DFT results

Sr8Ca7CuO16 in P1 / r²SCAN / compression modulus 95 GPa
Ni2CuAl in P4/mmm, No. 123 / r²SCAN / compression modulus 186 GPa
Hf7O13(CO3) in P21, No. 4 / r²SCAN / compression modulus 128 GPa
Ac3GeTe2 in I4/mmm, No. 139 / r²SCAN+rVV10 / compression modulus 54 GPa
Na2La2Mn2AlO10 in I4/mmm, No. 139 / r²SCAN / compression modulus 139 GPa
Li2BaMg2GeTe2 in R-3m / r²SCAN+rVV10 / compression modulus 38 GPa
Pt3Sn4Se4 in P1 / r²SCAN / compression modulus 61 GPa
Mg7Cd3O10 in P4/mmm / r²SCAN / compression modulus 153 GPa
TiPt2Cd in Pmmn, No. 59 / r²SCAN / compression modulus 189 GPa
NaCr2O4 in Fd-3m, No. 227 / r²SCAN / compression modulus 153 GPa
magnesium aluminium oxide in R-3m, No. 166 / r²SCAN / compression modulus 94 GPa [experiment: MgAl2O4 (Fd-3m): bulk modulus 194 GPa (300 K)]
YTh2C6 in C2/c / r²SCAN / compression modulus 112 GPa
RbKBa5Nb8O26 in P4/mmm, No. 123 / r²SCAN / compression modulus 67 GPa
Co3IrSi8 in Pm-3m, No. 221 / r²SCAN / compression modulus 201 GPa
Hg2Al2Hf9N6 in P-3m1, No. 164 / r²SCAN / compression modulus 178 GPa
NbMo6S8 in P-1 / r²SCAN / compression modulus 66 GPa
HfC in P63/mmc / r²SCAN / compression modulus 233 GPa [experiment: HfC (Fm-3m): bulk modulus 242 GPa (room-temperature experiment of Brown et al. 1966)]
YCu6O8Cl in Fm-3m / r²SCAN / compression modulus 157 GPa
Ca2CdO3 in C2/c, No. 15 / r²SCAN / compression modulus 125 GPa
Co2Pt3 in I4/mmm / r²SCAN / compression modulus 237 GPa
Ni3In2Sb in P3m1 / r²SCAN / compression modulus 119 GPa
Ba2Sr2BiNi8V7O32 in P1, No. 1 / r²SCAN+U / compression modulus 97 GPa
Y5N4F2 in P-3m1, No. 164 / r²SCAN+rVV10 / compression modulus 143 GPa
Ba4P2S in Pnma / r²SCAN+rVV10 / compression modulus 33 GPa